DFT results

LiNdTiO4 [No. 129]
functional: DFT-HSE06
remark: 4f levels left out
calculated band gap: 4.06 eV

KMn3O6 [No. 10]
functional: r²SCAN+U
remark: the magnetic order is undecided
net moment: 0.10 μB/atom

CsAsF6 [No. 166]
functional: DFT-r2SCAN
energy of formation: -2.66 eV/atom

Ca2Lu2O5 [No. 160]
functional: DFT-HSE06
calculated band gap: 4.39 eV

K3Ta3O6(BO3)2 [No. 189]
functional: DFT-HSE06
calculated band gap: 4.23 eV
observed: band gap = 4.0 eV (tungsten bronze)

rutile NbO2 [P42/mnm]
functional: DFT-r2SCAN
net moment: 0.00 μB/atom

CsAlF4 [I41/amd]
functional: DFT-HSE06
calculated least direct gap: 9.02 eV
density: 2.78 g/cm³
energy above competing phases: 41 meV/atom

K3AgSnS4 [No. 4]
functional: DFT-r2SCAN
energy of formation: -0.96 eV/atom

CsRuBr6 [No. 166]
functional: r²SCAN+rVV10
calculated least direct gap: 0.30 eV

stibnite (Sb2S3) [No. 62]
functional: r²SCAN+rVV10
volume: 26.2 Å³/atom
observed: volume = 24.37 Å³/atom (diffraction)

Tl2FeS5 [C2]
functional: DFT-r2SCAN
energy of formation: -0.29 eV/atom

Mn3P4 [C2/m]
functional: DFT-r2SCAN
energy of formation: -0.44 eV/atom

KAsO3 [No. 20]
functional: DFT-HSE06
net moment: 0.00 μB/atom

Li10Cu2BN5 [P-3m1]
functional: DFT-r2SCAN
energy of formation: -0.53 eV/atom

LiZr2N3 [No. 166]
functional: DFT-r2SCAN
volume: 11.5 Å³/atom

MgBrCl [P21/c]
functional: DD-RSH-CAM with spin-orbit coupling
calculated excess of the least direct gap over the band gap by DD-RSH-CAM: 0.00 eV

mixed-valence perovskite CsAuBr3
functional: DFT-r2SCAN
shear modulus: 7 GPa
Young's modulus: 18 GPa

LiCrCl2F [No. 15]
functional: r²SCAN+U
calculated band gap: 2.60 eV

gamma-LiFeO2 [I41/amd], element: Li
functional: r²SCAN+U
mean binding energy of the Li: 4.20 eV per atom
mean voltage for removing all the Li: 4.20 V
swelling with the Li, against the emptied crystal: 7.9 %
energy above rivals with all the Li removed: 222 meV per atom

MnTe2 [No. 166]
functional: DFT-r2SCAN
largest atomic moment: 3.64 μB
magnetisation: 0.43 T
size of the spin polarisation at Fermi level: 68 %
lead of parallel spins over the best other order: 15 meV per magnetic atom
observed: MnTe2 (cubic, Pa-3): ordered moment = 5 μB (for Mn, 4.2 K)

Fr2RbCdF5 [No. 123]
functional: DFT-r2SCAN
energy of formation: -2.73 eV/atom

RbNaFe2O4 [No. 7]
functional: DFT-PBE
largest atomic moment: 3.21 μB
magnetisation: 0.00 T
lead of parallel spins over the best other order: -628.1 meV per magnetic atom

CoRu2Ga2Al [P4/mmm]
functional: DFT-r2SCAN
largest atomic moment: 0.87 μB
magnetisation: 0.00 T
size of the spin polarisation at Fermi level: 0.0 %
lead of parallel spins over the best other order: -26 meV per magnetic atom

KPt2Se3 [No. 166]
functional: r²SCAN+rVV10
energy of formation: -0.72 eV/atom

LiAgF3 [No. 62]
functional: DFT-r2SCAN
energy of formation: -2.00 eV/atom

SrCaSi2N4 [No. 2]
functional: DFT-r2SCAN
volume: 13.3 Å³/atom

Ba2BN2H3 [I4mm]
functional: DFT-r2SCAN
calculated least direct gap: 3.47 eV

FeNi2Pt [I-4m2]
functional: DFT-PBE
volume: 12.5 Å³/atom

LiBC4N4 [No. 215]
functional: DFT-HSE06
calculated least direct gap: 8.13 eV

demicheleite-(Br) (BiSBr)
functional: r²SCAN+rVV10
density: 6.50 g/cm³
energy above competing phases: -41 meV/atom
cohesive energy: 3.02 eV/atom
observed: density = 6.83 g/cm³ (298 K, X-ray)

Cs2SrI2Cl2 [I4/mmm]
functional: r²SCAN+rVV10
volume: 43.1 Å³/atom

BaAl2Si2 [No. 139]
functional: DFT-r2SCAN
volume: 22.3 Å³/atom
observed: BaAl2Si2 (Pnma): volume = 23.16 Å³/atom (298 K, diffraction)